CuHgSeI (Pbam, no. 55); r²SCAN+rVV10; volume per atom: 27.6 A^3/atom
La3YSc4O12 (Pm); HSE; volume per atom: 13.0 A^3/atom
Gd2S3-type Sc2O3 (Pnma, no. 62), NM calculation; r²SCAN; volume per atom: 10.3 A^3/atom [experimental value: Sc2O3 (Ia-3): volume = 11.89 Å³/atom (296 K, diffraction)]
TlAs3O8 (C2/c); HSE; volume per atom: 14.6 A^3/atom